TASK predicts that AlB6As7 (R3) has a directionally averaged hole effective mass (harmonic mean) of 0.206 m0.
PET-OMAD-S (machine-learned potential) gives ordered Ge0.5Sn2.5N4 (No. 216) a modulus of rigidity (Hill average) of 108.1 GPa, an E_VRH of 270.4 GPa, a C11 of 281.8 GPa, a C12 of 129.6 GPa, a C44 of 136.8 GPa and a νH of 0.250.
SCAN gives Al2B4N5P (P3m1) (remark: doubtful: it includes the strain energy of another functional's geometry) a formation energy per atom of -0.67 eV atom⁻¹.
HSE06+D3(BJ) gives Nb3PtS8 (No. 164) (remark: doubtful: it includes the strain energy of another functional's geometry) a formation energy per atom of -1.00 eV atom⁻¹.
optB86b-vdW gives VSi2C3 (Cm) (remark: doubtful: it includes the strain energy of another functional's geometry) a relative energy taking the Cmc21 atomic ordering with 44% unlike-species pairs as zero of 11.16 meV atom⁻¹.
rVV10 predicts that FePdSb (No. 129) has a minimum optical phonon frequency ω_min at the Γ point (imaginary modes negative) of 65.54 cm-1.
LDA gives CuAlF4 (P-43m) (remark: doubtful) a directionally averaged hole effective mass (harmonic mean) of 7.716 m0.
LAK gives Al3NiPt2 (No. 122) an atomic volume of 16.8 Å³/atom.
GGA-PBEsol gives CrVZrN3 (P3m1) (-0.75% biaxial strain in the (0001) plane) an energy difference ΔE with respect to the unstrained lattice of 1.661 meV atom⁻¹ and an avg. in-plane stress (+ = tension) of -3.657 GPa.
r2SCAN+D3(BJ) predicts that oxammite (C2H10N2O5) ((100) plane strained biaxially by +0.8%) has an atomic volume of 7.9 Å³/atom. As measured, unstrained C2H10N2O5 (P21212) has a volume of 8.30 Å³/atom (diffraction).
OFR2 gives V4Fe5Ga (P4/mmm) a formation energy per atom of -0.19 eV atom⁻¹.
PET-OMat-S (machine-learned potential) predicts that CrNi9Sc2 (No. 123) has an atomic volume of 12.1 Å³/atom.
GGA-PBEsol gives Co4Rh (No. 87) (at 8 gigapascals) a ΔV/V of -3.255 %.
r²SCAN gives Co2GeMn (No. 225) ((001) plane strained biaxially by -1.5%) a calculated bandgap energy of 0.00 eV. Experimentally, unstrained Co2GeMn (L21 Heusler, Fm-3m) has a band gap of 0 eV (metallic, no gap).
r²SCAN predicts that AlB2-type zirconium boride (No. 191) (uniaxial [1-100] strain of -3%) has a unit cell dimension a of 3.097 angstrom, a c-axis length of 3.581 angstrom, a D_calc of 6.203 g/cm3, an average distance from each atom to its closest neighbor of 2.021 angstrom, a d_min(B–first shell) of 1.771 angstrom and a first-shell B bond distance (max.) of 1.818 angstrom. Experiment gives unstrained ZrB2 (P6/mmm) a = 3.167, c = 3.529 Å and a density of 6.1 g/cm³ (pore-free).
HSE06+D3 predicts that C10H4Cl2N4Se4 (P21/c) has a D_calc of 2.560 g/cm3, an average distance from each atom to its closest neighbor of 1.354 angstrom, a unit cell dimension a of 4.150 angstrom, a unit cell dimension b of 24.48 angstrom, a c-axis length of 8.193 angstrom and a lattice parameter β (conventional cell) of 117.9 deg.
r2SCAN+D3(BJ) predicts that Al4Ga4SSe7 (No. 156) has an atomic volume of 24.3 Å³/atom.
PET-MAD-S 1.6 (machine-learned potential) gives Hg5S2Se2Te (No. 12) a minimum optical phonon frequency ω_min at the Γ point (imaginary modes negative) of -71.92 cm-1.
PET-OMAD-S+D3(BJ) (machine-learned potential) predicts that BeS3SeZn3 (No. 8) has a modulus of rigidity (Hill average) of 36.35 GPa, an E_VRH of 94.79 GPa, a νH of 0.304, a polycrystalline longitudinal sound velocity of 5.438 km s⁻¹, a S-wave velocity of the polycrystalline material of 2.886 km s⁻¹ and a Debye temperature from elastic constants of 365.8 K.
OFR2 predicts that AsCaZn (No. 12) has a directionally averaged hole effective mass (harmonic mean) of 0.794 m0.
PET-OMat-S (machine-learned potential) predicts that AsIn6P4Sb (No. 156) (at 1.5 gigapascals) has an atomic volume of 27.7 Å³/atom.
HSE predicts that GeO4Si3Sr12 (No. 6) has a calculated Eg (direct) of 0.844 eV.
HLE17 gives Ta2V2Cr7WMo4 (I-42m) a calculated bandgap energy of 0.00 eV.
r2SCAN+D3(BJ) predicts that BrIrSe (No. 59) has a first-shell Se bond distance (max.) of 2.497 angstrom.
r²SCAN predicts that CoRu4Zr5 (No. 123) (at 6 gigapascals) has a ΔV/V of -2.998 %.
rev-vdW-DF2 predicts that Mo3S5Te (No. 156) has a D(E) averaged from about 0.2 eV below to about 0.2 eV above EF of 0.385 states/eV per atom.
rVV10 predicts that Ge2SbTe2Se (Pm) has a D(E) averaged from about 0.4 eV below to about 0.4 eV above EF of 0.268 states/eV per atom, a modulus of rigidity (Hill average) of 10.77 GPa, an E_VRH of 28.06 GPa and a νH of 0.303.
PBEsol+SOC gives Fe7InN2 (No. 225) a D(E) averaged from about 0.2 eV below to about 0.2 eV above EF of 1.274 states/eV per atom, a highest spin moment of any atom of 2.960 μ_B and a largest magnitude of the atomic orbital moment μL of 0.097 μ_B.
MS-B86bl gives ReNi7 (P-6m2) a D(E) averaged from about 0.2 eV below to about 0.2 eV above EF of 1.377 states/eV per atom.
GGA-PBEsol gives AlB2Ru2 (No. 65) (using the Fe2AlB2 cell parameters) a calculated bandgap energy of 0.00 eV.
GGA-PBEsol gives Hf2NiSbTi4 (No. 6) ((100) plane strained biaxially by -0.8%) a D(E) averaged from about 0.2 eV below to about 0.2 eV above EF of 0.932 states/eV per atom, an energy difference ΔE with respect to the unstrained lattice of 1.711 meV atom⁻¹ and an avg. in-plane stress (+ = tension) of -2.102 GPa.
r²SCAN gives AsTeU (No. 139) a net magnetization of 0.83 μ_B/atom. Experimentally, AsTeU (I4/mmm) has a saturation moment per atom of 0.43 μB (magnetization).